Computed values

According to r2SCAN+rVV10, Cs<sub>2</sub>PtBr<sub>5</sub> (P4/mmm, no. 123) has a volume of 36.6 Å³ per atom. According to r2SCAN meta-GGA, LiCoSbO<sub>4</sub> (C2/m, no. 12) has a volume of 10.5 Å³ per atom. According to DFT (PBE), Dy<sub>2</sub>Ir<sub>2</sub>In (P4/mbm, no. 127) has a volume of 21.7 Å³ per atom. At the r2SCAN+rVV10 level, Tl<sub>2</sub>PdBr<sub>4</sub> (P4/mmm, no. 123) shows a volume of 33.3 Å³ per atom. At the DFT (PBE) level, YbPtIn (Pnma, no. 62) shows a volume of 22.4 Å³ per atom. According to r2SCAN meta-GGA, YOs<sub>2</sub>Ir<sub>3</sub> (P6/mmm, no. 191) has a volume of 17.3 Å³ per atom. At the r2SCAN meta-GGA level, CaMn2Bi2 (P-3m1) shows a volume of 28.2 Å³ per atom. At the DFT (PBE) level, HfGe<sub>2</sub>O<sub>6</sub> (P-31m, no. 162) shows a volume of 10.7 Å³ per atom. At the r2SCAN meta-GGA level, LiBO<sub>2</sub> (Pca2<sub>1</sub>, no. 29) shows a volume of 7.2 Å³ per atom. Experiment gives LiBO2 (P21/c) a volume of 9.26 Å³/atom (diffraction). According to r2SCAN meta-GGA, LiFePt2 (Cmmm) has a volume of 13.4 Å³ per atom. According to r2SCAN+U, TiHCl<sub>2</sub> (C2/m, no. 12) has a volume of 20.4 Å³ per atom. At the r2SCAN+U level, KVMoF<sub>6</sub> (Pmmm, no. 47) shows a volume of 15.7 Å³ per atom.